Simulation summary

HfSiC2 (P6_3mc), -3% uniaxial strain along [11-20] | HSE06@PBE | calculated smallest direct gap: 1.534 eV
vanadium dioxide (Pnma) | PBE+D2 | magnetic moment: 0.33 μB/atom
Pt3SSe5 (P3m1), +1.5% biaxial strain in the (0001) plane | PBE+D3(BJ) | strain normal to the (0001) plane: -2.064 %
Hf3GeO8 (P-42m), on the lattice of Hf3ZrO8 | LDA | calculated smallest direct gap: 3.812 eV
Cd2PI (P3m1), -0.8% biaxial strain in the (0001) plane | LDA (remark: without LO-TO splitting) | highest zone-center phonon: 303 cm-1
rock-salt lanthanum phosphide (Fm-3m) | PBE (remark: doubtful) | density of states within about 0.2 eV of the Fermi level: 0.083 states/eV per atom
ordered Na0.5Li2.5Bi (P3m1) | GW (G₀W₀@PBE) | calculated smallest direct gap: 1.138 eV
TiSnS4 (titanium tin sulfide), nanosheet, on the lattice of ZrSnS4 | HSE06 | calculated smallest direct gap: 1.625 eV
ZB gallium arsenide, +1% biaxial strain in the (001) plane | bond-order (force field) (remark: without LO-TO splitting) | highest zone-center phonon: 302 cm-1 [experiment: unstrained GaAs (F-43m): highest zone-centre phonon = 269.1 cm⁻¹ (polycrystal, 295 K, micro-Raman)]
ordered Ga0.5Al0.5Sb (R3m), -1% biaxial strain in the (0001) plane | PET-MAD-S 1.6 (machine-learned potential) | energy relative to the unstrained cell: 1.925 meV/atom | mean in-plane stress, positive in tension: -1.093 GPa
MgZnO2 (P3m1), +3.6% uniaxial strain along [0001], other dimensions held | HSE06@PBE | calculated band gap: 3.29 eV [experiment: Mg0.5Zn0.5O (alloy): band gap = 4.5 eV (film, metastable solid solution)]
K4ZnP2 (potassium zinc phosphide) (R-3m) | SevenNet-l3i5 (machine-learned potential) | volume: 34.9 Å³/atom [experiment: volume = 34.53 Å³/atom (diffraction)]